{"compound": "Mg2CdZnO4", "space_group": "P3m1", "method": "DFT-PBE", "volume [Å^3/atom]": 13.4}
{"compound": "quartz (silica)", "space_group": "P3_121", "experimental value": "volume = 12.56 Å³/atom (diffraction)", "method": "MACE-MPA-0 (machine-learned potential)", "volume [Å^3/atom]": 13.4}